compound; space group; functional; remark; top optical phonon [cm-1]; experimental value
CaMoO4; P2/c; PBEsol; "doubtful: it relaxed to a cell whose proportions differ from the given one's by over 8%; without LO-TO splitting"; 864; CaMoO4 (scheelite, I41/a): highest zone-centre phonon = 880 cm⁻¹ (powder, Raman)
RbTl2NbSe4; I-42m; HSE06; without LO-TO splitting; 317; -
YBS3; C2/m; r2SCAN; without LO-TO splitting; 680; -
MgZn2S3; P3m1; r2SCAN; without LO-TO splitting; 405; -